K2Ni12As7 (P-6): calculated and measured properties

Lattice constant a
- calculated, DFT-PBE: 9.533 Å
- lab: 9.429 Å (diffraction)

Lattice constant c
- calculated, DFT-PBE: 3.835 Å
- lab: 3.743 Å (diffraction)

Volume
- calculated, DFT-r2SCAN: 14.05 Å³/atom
- calculated, DFT-PBEsol: 13.76 Å³/atom
- calculated, DFT-PBE: 14.37 Å³/atom
- lab: 13.72 Å³/atom (diffraction)